First-principles data

Within r²SCAN+U+rVV10, Sr3Co2O5Br2 (Cmce, No. 64) is found to have a shear modulus G of 36 GPa and a Young's modulus of 89 GPa.
Within r²SCAN+U, BeCoAlO4 (Pnma, No. 62) is found to have a shear modulus G of 158 GPa and a Young's modulus of 391 GPa.
Within HSE06, CuFe5O8 (P2/c, No. 13) is found to have a cell volume per atom of 11 A^3/atom.
MoBr3 (R-3c, No. 167) was studied in HSE06+D3, where its cell volume per atom equals 25 A^3/atom. In experiments on MoBr3 (Pmmn), the volume is 28.53 Å³/atom (diffraction).
Within r2SCAN, Cr2Co4P3 (P-6, No. 174) (remark: the magnetic order is undecided) is found to have a saturation magnetization of 0.00 T, an abs((N_↑ − N_↓)/(N_↑ + N_↓)) at EF of 0.00 % and a ferromagnetic stabilization energy relative to the lowest competing magnetic order of -58 meV per magnetic atom.
LaHfSbO5 (P4/mmm, No. 123) was studied in r²SCAN+rVV10, where its crystal density equals 6.28 g cm⁻³, its energy relative to the most stable decomposition products equals 109 meV atom⁻¹ and its cohesive energy Ec equals 6.53 eV atom⁻¹.
Sr2Mg3S5 (R-3m, No. 166) was studied in r2SCAN, where its cell volume per atom equals 21 A^3/atom.
Within r2SCAN, ZnGeF4 (R-3m, No. 166) is found to have a calculated Eg of 4.7 eV.
Ho2CrO5 (Pnma) was studied in r²SCAN+U, where its bulk modulus B equals 151 GPa.
ordered BaSn0.5Ge0.5O3 (P2_12_12_1, No. 19) was studied in r2SCAN, where its crystal density equals 5.83 g cm⁻³, its energy relative to the most stable decomposition products equals 37 meV atom⁻¹ and its cohesive energy Ec equals 5.27 eV atom⁻¹.
Within r2SCAN, TbHfTaN4 (Pnma, No. 62) is found to have a cell volume per atom of 13 A^3/atom.
In2NbO5 (P2/c, No. 13) was studied in r2SCAN, where its crystal density equals 6.21 g cm⁻³, its energy relative to the most stable decomposition products equals 76 meV atom⁻¹ and its cohesive energy Ec equals 5.37 eV atom⁻¹.